Simulation summary

| compound | symmetry | functional | volume [Å³ per atom] | observed |
|---|---|---|---|---|
| HfCo2PH | Cmcm | DFT-r2SCAN | 10.6 | - |
| La3AsO6 | P1 | DFT-r2SCAN | 16.1 | - |
| CsRuP2O8 | C2/m | DFT-r2SCAN | 15.5 | - |
| Zn2Sc2C5N10 | P-1 | r²SCAN+D4 | 11.9 | - |
| LiClO4 | Pmn21 | r²SCAN+rVV10 | 11.4 | LiClO4 (Pnma): volume 12.05 Å³/atom (diffraction) |
| FeMn2Cl6 | P2/m | r²SCAN+U+rVV10 | 21.7 | - |
| Hf(TeO3)2 | P21/c | DFT-PBE | 18.0 | - |
| Sn3MoK | Pm-3m | DFT-r2SCAN | 29.8 | - |
| BiLu4O4Br | Imma | DFT-r2SCAN | 18.2 | - |
| OsCeSi2 | Immm | DFT-PBE | 18.5 | - |
| TiNa2F6 | P-3m1 | DFT-r2SCAN | 13.3 | volume 13.93 Å³/atom (diffraction) |
| Bi2CdCa | I4/mmm | r²SCAN+rVV10 | 28.8 | - |
| ZnMg2As2 | P3m1 | DFT-HSE06 | 20.2 | - |
| ordered VSe0.25S0.75 | P63/mmc | DFT-r2SCAN | 16.5 | - |
| Ir9La3Ge4Si2 | P-62m | DFT-r2SCAN | 17.4 | - |
| CuAu-ordered GaAlAs2 | P-4m2 | DFT-r2SCAN | 22.8 | - |
| Ga4Ir4Sr3 | I-43m | DFT-r2SCAN | 21.2 | - |
| ScP5 | P21/m | DFT-r2SCAN | 18.7 | - |
| BiAc3Se3 | R3c | r²SCAN+rVV10 | 31.4 | - |
| LaCrIrO6 | P312 | r²SCAN+U | 13.1 | - |
| V6Mn5Mg4O24 | I-4 | r²SCAN+U | 11.8 | - |
| PtIrNaB2 | Fdd2 | DFT-PBE | 14.6 | - |
| ZnAuSc | Cmcm | DFT-r2SCAN | 17.9 | - |
| AlAgCs2C6 | Cm | DFT-r2SCAN | 26.3 | - |